r2SCAN meta-GGA predicts that calcium substituting for lithium (CaLi) in ferroelectric lithium tantalate (1/8 substitution) (remark: doubtful) has an energy of substitution of -0.21 eV.

MACE-MPA-0 (machine-learned potential) predicts that the Ni-Al compound NiAl2 (Fm-3m) has an average volume per atom of 15.2 Å^3/atom.

BEEF-vdW gives Sr2NiCu (R3m) a density of electronic states g(E) within roughly 0.2 eV on either side of the Fermi level of 0.765 states/eV per atom and a Fermi velocity averaged over the Fermi surface of 3.893 10⁵ m/s.

HSE06 hybrid DFT predicts that Sb substituting for Cd in Ag2CdSiS4 (Pmn21) (1 in 4) has a calculated largest energy gap near the Fermi level of 1.262 eV, a calculated gap between the highest occupied and lowest unoccupied levels of 1.262 eV, a cell spin magnetic moment of 1 μ_B and a maximum local spin moment of 0.319 μ_B. In the lab, undoped Ag2CdSiS4 (Pmn21) shows a band gap of 2.56 eV (powder, diffuse reflectance).